DFT-r2SCAN predicts that NiW<sub>3</sub>B<sub>3</sub> (Cmcm) has a formation energy of -0.4 eV per atom.
DFT-HSE06 gives Ga<sub>3</sub>InSb<sub>4</sub> (Pmn2<sub>1</sub>) a formation energy of -0.2 eV per atom.
r2SCAN+rVV10 predicts that PbTe<sub>23</sub>S<sub>12</sub>O<sub>84</sub> (P1) has a formation energy of -1.3 eV per atom.
DFT-r2SCAN gives Li2Mn2Al3 (I4/mmm) a formation energy of -0.2 eV per atom.
DFT-r2SCAN gives Cs2Na2SnSi11As10P2 (P1) a formation energy of -0.3 eV per atom.
Measurements on LiMnO2 (I41/amd) find a formation enthalpy of -836.3 kJ/mol, or -2.167 eV per atom. r2SCANh gives tetragonal LiMnO2 (I41/amd) a formation energy of -2.2 eV per atom.
DFT-r2SCAN predicts that TiIrGe (F-43m) has a formation energy of -0.7 eV per atom.
r2SCAN+rVV10 predicts that TaO<sub>4</sub>B (Imma) has a formation energy of -2.8 eV per atom.
DFT-r2SCAN predicts that ScCu<sub>12</sub>Bi<sub>10</sub>GdSr<sub>12</sub>S<sub>36</sub> (Pm) has a formation energy of -1.2 eV per atom.
DFT-r2SCAN gives HfScLi<sub>2</sub>N<sub>3</sub> (P2<sub>1</sub>/c) a formation energy of -1.6 eV per atom.
DFT-r2SCAN predicts that TaMg<sub>3</sub>N<sub>4</sub> (I4/mmm) has a formation energy of -1.0 eV per atom.
r2SCAN+rVV10 gives Sc<sub>9</sub>K<sub>2</sub>CsTe<sub>12</sub> (P-3m1) a formation energy of -1.4 eV per atom.